Calculated properties

crystal & space group & case & functional & remark & result & measured \\
\hline
Pt₂Bi₃P & P2₁, #4 & - & PET-OMat-S (machine-learned potential) & - & transverse speed of sound in a polycrystal 1.444 km/s; elastic Debye temperature 168.5 K & - \\
(112̄0) MgSnN₂ surface & R3m, #160 & thickness t = 5.1 Å & r2SCAN+rVV10 & doubtful: it includes the strain energy of another functional's geometry & surface energy 1.73 J/m² & - \\
PbSc₂SnO₆ & R3, #146 & - & GGA-PBEsol & - & volume 12.9 Å³ per atom & - \\
InTe & R3m, #160 & nanosheet, 1-layer-thick film & vdW-DF-cx & - & formation energy -0.23 eV per atom & - \\
(101̄0) wurtzite GaP surface & - & thickness t = 13.3 Å & PET-OMat-S (machine-learned potential) & - & surface energy 0.65 J/m² & GaP (zinc-blende, F-43m): surface energy = 1.9 J/m² ((110) face) \\
KCO₂ & Pbam, #55 & - & GGA-PBE & - & lattice constant a 6.202 Å; lattice constant b 11.06 Å; lattice constant c 3.499 Å; density 2.300 g/cm³; mean distance to the nearest neighbour 1.662 Å; shortest distance between two atoms 1.264 Å & a = 10.912, b = 6.116, c = 3.44 Å (diffraction, on the paper's own axes) \\
(100) CdZn₄S₅ surface & I4̄m2, #119 & thickness t = 5.9 Å & DFT-LDA & - & calculated band gap 2.12 eV & CdZn4S5 (alloy, F-43m): band gap = 3.25 eV (film, 190 nm, optical absorption) \\
SnSiGe₂ & P3m1, #156 & C incorporated on the Ge sublattice (C_Ge) (site 1 of 6), site fraction 1/18 & PET-OMat-S (machine-learned potential) & - & substitution energy 2.55 eV & - \\
(110) chalcopyrite AgGaSe₂ surface & - & thickness t = 8.4 Å & TPSS & doubtful: it includes the strain energy of another functional's geometry & surface energy 0.21 J/m² & - \\
BaN₂ & C2/c, #15 & - & MACE-MPA-0 (machine-learned potential) & - & formation energy -0.60 eV per atom & formation enthalpy = -41 kcal/mol (298 K) \\
Bi2ScAlO6 & I4/m & - & GGA-PBEsol & - & volume 11.7 Å³ per atom & - \\
zinc-blende SiGe & F-43m & (110) surface, 5.9 Å film, hydrogen-capped & WC & - & ionization potential 4.68 eV & - \\
(110) Cd₃Se₂Te surface & Cmc2₁, #36 & thickness t = 8.7 Å & r²SCAN & - & ionization potential 5.92 eV & - \\
(100) RuGa₃ surface & P4₂/mnm, #136 & thickness t = 9.6 Å & DFT-LDA & - & work function 4.45 eV & - \\
GeSiO₄ & Cmmm, #65 & Cl incorporated on the O sublattice (Cl_O) (next to 2 Ge and 1 Si), site fraction 1/16 & DFT-LDA & - & calculated widest gap near the Fermi level 1.837 eV; calculated gap between filled and empty levels 0.000 eV & - \\
InGaNAs & - & (112̄0)-oriented film, around 8 Å in thickness, indices relative to the ordered structure's axes, outermost As exchanged for Sb & HSE & - & electron affinity 4.26 eV & - \\
(100) PtNiSi₂ surface & Pmn2₁, #31 & thickness t = 7.0 Å & GGA-PBE & - & work function 4.84 eV & - \\
Ga3AlN4 & P3m1 & neutral Ga-on-Al antisite, 32-atom cell & GGA-PBE & - & mean outward shift of the defect site's first shell of neighbours 0.050 Å; largest shift of a host atom 0.060 Å & - \\
ZrS3 & P21/m & - & PBE+D3(BJ) & - & density 3.843 g/cm³; mean distance to the nearest neighbour 2.338 Å; lattice constant a 5.084 Å; lattice constant b 3.609 Å; β of the conventional cell 97.02 °; mean distance from Zr to its 8 nearest neighbours 2.625 Å & density = 3.66 g/cm³ (monoclinic, 298 K), a = 5.134, b = 3.636, c = 9.003 Å (powder XRD, on the paper's own axes) \\
InGaAl₂O₆ & Cm, #8 & - & MACE-MPA-0+D3(BJ) (machine-learned potential) & - & transverse speed of sound in a polycrystal 3.193 km/s; elastic Debye temperature 481.8 K & - \\
MgO & Fm3̄m, #225 & neutral vacant Mg site (Va_Mg), supercell of 32 atoms, under magnesium-rich conditions & r²SCAN & doubtful: it includes the strain energy of another functional's geometry & formation energy 9.29 eV & - \\
(112̄0) rhombohedral Bi surface & - & thickness t = 6.8 Å & GGA-PBEsol & - & ionization potential 4.49 eV & - \\
TiO₂ (anatase) & - & - & rigid-ion Morse (force field) & - & volume 11.4 Å³ per atom & volume = 11.36 Å³/atom (diffraction) \\
In₃Ga₂PAs₄ & Imm2, #44 & - & GGA-PBE & without LO-TO splitting & highest zone-center phonon frequency 308 cm⁻¹ & - \\
3R-GaSe & - & nanosheet, layer count 2 & r2SCAN+D3(BJ) & - & mean distance to the nearest neighbour 2.445 Å; height between the outermost atoms 12.82 Å; mean spacing of the layers 8.068 Å & - \\
(112̄0) Sn₂Si₃C₄Ge surface & P3m1, #156 & thickness t = 6.9 Å & GGA-PBE & - & ionization potential 4.39 eV & - \\
(110) Ba₂AgSb surface & Fm3̄m, #225 & thickness t = 11.6 Å & r²SCAN & doubtful: it includes the strain energy of another functional's geometry & surface energy 0.47 J/m² & - \\
(001) Zr₃CN₂ surface & Immm, #71 & thickness t = 9.9 Å & GGA-PBE & - & density of states within about 0.2 eV of the Fermi level 0.435 states/eV per atom & - \\
MnFeCl₄ & C2/m, #12 & nanosheet, 1-layer-thick film & DFT-LDA & - & work function 5.56 eV & - \\
WMoS₂Te₂ & Cm, #8 & nanosheet, 1-layer-thick film & DFT-LDA & - & mean electron effective mass 0.47 electron masses & - \\
Ta & Im3̄m, #229 & substitutional Mn (Mn_Ta), x_Mn = 12.5% & DFT-LDA & - & density of states within about 0.4 eV of the Fermi level 1.114 states/eV per atom & - \\
defect chalcopyrite CdGa₂S₄ & I4̄, #82 & neutral vacant Ga site (Va_Ga) (site 2 of 2), 35-atom cell, chemical potentials of the pure elements & PBE+D3 & doubtful: it includes the strain energy of another functional's geometry & formation energy 5.63 eV & - \\